Simulation summary

## Hf4Ta2AlC5 in P63/mmc, No. 194
r2SCAN meta-GGA results
atomic volume: 13.2 Å³ per atom

## Mn4Fe8AlB4 in P-4m2, No. 115
r2SCAN meta-GGA results
atomic volume: 10.3 Å³ per atom

## TlInCl2 in P4/mmm, No. 123
r2SCAN+rVV10 results
atomic volume: 27.1 Å³ per atom

## Hf7ZrO16 in I-4m2, No. 119
r2SCAN meta-GGA results
atomic volume: 11.1 Å³ per atom

## V2Be in I4/mcm, No. 140
r2SCAN meta-GGA results
atomic volume: 11.9 Å³ per atom

## Nb6SnC2P3 in P-6m2, No. 187
r2SCAN meta-GGA results
atomic volume: 15.2 Å³ per atom

## Nb3MoB8 in P6/mmm, No. 191
r2SCAN meta-GGA results
atomic volume: 9.1 Å³ per atom

## Pd3In7 in Im-3m, No. 229
r2SCAN meta-GGA results
atomic volume: 21.4 Å³ per atom

## Al2Si8C9O in P21, No. 4
r2SCAN+rVV10 results
atomic volume: 10.5 Å³ per atom

## Li2ZnBe3B2O8 in P-4
r2SCAN meta-GGA results
atomic volume: 7.5 Å³ per atom

## Mn7C3 in Pnma, No. 62
r2SCAN meta-GGA results
atomic volume: 10.2 Å³ per atom
measured: volume 9.47 Å³/atom (diffraction)

## BeGa2GeN4 in Pmn21, No. 31
r2SCAN+rVV10 results
atomic volume: 10.3 Å³ per atom